compound & space group & system & functional & remark & result & lab value \\
\hline
Ba3SrGa4Si4 & P-6m2 & - & HSE & - & mean density of states in a window of roughly ±0.4 eV centred on EF 0.356 states/eV per atom & - \\
Ba4MgSn & P4/mmm & - & r²SCAN & without LO-TO splitting & top zone-centre optical mode 161 cm⁻¹ & - \\
Ba2SnPbO6 & C2/m & uniaxially strained by -2% along [100] & HSE & - & mean atomic volume 14.6 Å^3/atom & - \\
YScN2 & C2/m & - & GGA-PBEsol & - & polycrystalline shear modulus in the Voigt-Reuss-Hill approximation 138.5 GPa; VRH-averaged elastic modulus E 332.3 GPa; Voigt-Reuss-Hill Poisson ratio ν_VRH 0.200; longitudinal wave velocity of the polycrystalline aggregate 8.382 km s⁻¹; transverse elastic wave velocity in the polycrystal 5.134 km s⁻¹; Debye temperature (elastic) 721.6 K & - \\
RuCo5 & P-62m & - & optB88-vdW & - & mean density of states in a window of roughly ±0.2 eV centred on EF 1.521 states/eV per atom; spin polarization near the Fermi level 12.95 %; largest on-site spin moment 1.214 μ_B & - \\
SrPbN2 & I-42d & - & revM06 & - & theoretical lowest direct bandgap 2.654 eV & - \\
ScAlCO & P6_3mc & - & r²SCAN & - & minimum optical phonon frequency ω_min at the Γ point (imaginary modes negative) 128.0 cm⁻¹; average κL at 300 K 26.95 W/(m·K); κph(300 K) perpendicular to the c axis 28.44 W/(m·K); lattice thermal conductivity κL along c at 300 K 23.95 W/(m·K); lattice thermal conductivity (κxx + κyy + κzz)/3 at 300 K with one isotope per element 26.97 W/(m·K) & - \\
IrAgCu2Al4 & Cmm2 & - & GGA-PBEsol & - & electrical resistivity at 300 K 27.7 μΩ·cm & - \\
SrTiF5 & C2/c & 4.5 GPa & GGA-PBEsol & - & largest on-site spin moment 0.723 μ_B & - \\
TiSi2C3 & P3m1 & - & PET-OMAD-S+D3(BJ) (machine-learned potential) & - & polycrystalline shear modulus in the Voigt-Reuss-Hill approximation 78.54 GPa; VRH-averaged elastic modulus E 207.9 GPa; C11 371.8 GPa; C12 113.7 GPa; C13 96.15 GPa; C33 415.8 GPa & - \\
Na3LiSr2Se4 & Cm & - & r²SCAN & - & mean atomic volume 26.8 Å^3/atom & - \\
HfMoCu & P4/nmm & - & HSE & - & theoretical VBM–CBM gap 0.00 eV & - \\
Hf2Ti2O & P4/mmm & on the lattice of Hf2Zr2O & GGA-PBEsol & - & mean density of states in a window of roughly ±0.2 eV centred on EF 0.878 states/eV per atom & - \\
TaPtRhZn & I-4m2 & - & GGA-PBEsol & - & mean density of states in a window of roughly ±0.2 eV centred on EF 0.340 states/eV per atom; Fermi-surface average of vF 3.162 10⁵ m/s; polycrystalline shear modulus in the Voigt-Reuss-Hill approximation 84.83 GPa; VRH-averaged elastic modulus E 228.2 GPa; C11 293.2 GPa; C12 229.7 GPa & - \\
InMnVBr6 & P312 & - & SevenNet-l3i5 (machine-learned potential) & - & minimum optical phonon frequency ω_min at the Γ point (imaginary modes negative) 34.07 cm⁻¹ & - \\
WSe3 & Im-3 & -1% biaxial strain in the (001) plane & GGA-PBEsol & - & mean atomic volume 21.3 Å^3/atom & - \\
Ba2ZnP2 & Ibam & - & MS1 & - & mean atomic volume 28.9 Å^3/atom & - \\
HgZn3Te4 & Cm & - & r²SCAN & - & mean atomic volume 30.2 Å^3/atom & - \\
elpasolite Cs2LiLaCl6 & Fm-3m & - & evGW@r²SCAN & - & theoretical VBM–CBM gap 8.62 eV & - \\
ZrNiSi2 & P4/nmm & fixed TiNiSi2 cell & GGA-PBEsol & - & phonon-limited basal-plane resistivity at 300 K 13.91 μΩ·cm; phonon resistivity ρph parallel to c at T = 300 K 23.78 μΩ·cm; electron-phonon coupling strength λ 0.236; electron mean free path at 300 K 8.730 nm & - \\
La2CoRh2Ni & C2/m & uniaxially strained by -0.8% along [010] & MACE-MPA-0 (machine-learned potential) & - & minimum optical phonon frequency ω_min at the Γ point (imaginary modes negative) 72.91 cm⁻¹ & - \\
RbVOBr3Cl & P1 & - & r²SCAN & - & K0 10 GPa & - \\
TaV2CN2 & Cm & - & GGA-PBEsol & - & mean atomic volume 9.4 Å^3/atom & - \\
MgSbS2Cl & C2/m & - & SCAN & doubtful & electron effective mass 0.43 mₑ & - \\
Y4Au3Li & P4/mmm & - & PET-OMat-S (machine-learned potential) & - & formation energy from the elements -0.65 eV per atom & - \\
GaNbO4 & C2/m & - & GGA-PBEsol & - & polycrystalline shear modulus in the Voigt-Reuss-Hill approximation 63.28 GPa; VRH-averaged elastic modulus E 170.1 GPa; Voigt-Reuss-Hill Poisson ratio ν_VRH 0.344; longitudinal wave velocity of the polycrystalline aggregate 7.263 km s⁻¹; transverse elastic wave velocity in the polycrystal 3.544 km s⁻¹ & - \\
GaSb3STe5 & R3m & - & DFT-LDA & - & mean density of states in a window of roughly ±0.2 eV centred on EF 0.156 states/eV per atom & - \\
Li2TlAsI6 & R-3 & - & GGA-PBEsol & - & Debye temperature (elastic) 128.1 K & - \\
OsO2 & P4_2/mnm & shear strain of +5.4% between the [110] and [001] directions & r²SCAN & - & electrical resistivity at 300 K 21.9 μΩ·cm & unstrained OsO2 (P42/mnm): resistivity 30.7 μΩ cm (295 K) \\
TaRuNiCu & Pmmm & - & LDA (VWN) & doubtful & Fermi-surface average of vF 3.572 10⁵ m/s & - \\
V3W5 & P4/mmm & - & r²SCAN+SOC & - & mean atomic volume 14.8 Å^3/atom & - \\
B82-Zr2Al & P63/mmc & - & GGA-PBEsol & without LO-TO splitting & top zone-centre optical mode 302 cm⁻¹ & - \\